Calculated properties

Calculations on trigonal ZrCo2P2 [No. 164] (ε_[11-20] = +3%, uniaxial) with DFT-r2SCAN yield a lowest optical phonon at the zone centre (negative if imaginary) of 159.3 cm⁻¹.

With WC, we obtain for monoclinic Na2CaCl4 [No. 12] a calculated smallest direct gap of 5.087 eV.

Calculations on tetragonal Ga2Se2Te [No. 109] (+3% equibiaxial strain in (100)) with DFT-r2SCAN yield a volume of 30.6 Å³ per atom. In experiments on unstrained Ga2Se2Te (I41md), the volume is 28.26 Å³/atom (diffraction).

With SOGGA, we obtain for La3Cd2 [I4/mmm] a density of states within about 0.4 eV of the Fermi level of 1.024 states/eV per atom.

With DFT (LDA), we obtain for tetragonal TaSi5Mo2Ru4 [No. 139] a volume of 13.2 Å³ per atom.

Calculations on monoclinic Sn5SiN8 [No. 6] with DFT-r2SCAN yield a mean distance from Si to its 4 nearest neighbours of 1.811 Å and a mean distance from Sn to its 4 nearest neighbours of 2.034 Å.

Calculations on trigonal MgPd3Au2 [No. 164] (lattice parameters set to MgPd3Cu2 values) with HSEsol yield a calculated band gap of 0.00 eV.

With DFT-r2SCAN, we obtain for orthorhombic Ga2S3 (gallium(III) sulfide) [No. 44] a volume of 21.9 Å³ per atom. When Ga2S3 (Cc) is measured, the volume is 21.34 Å³/atom (294 K, diffraction).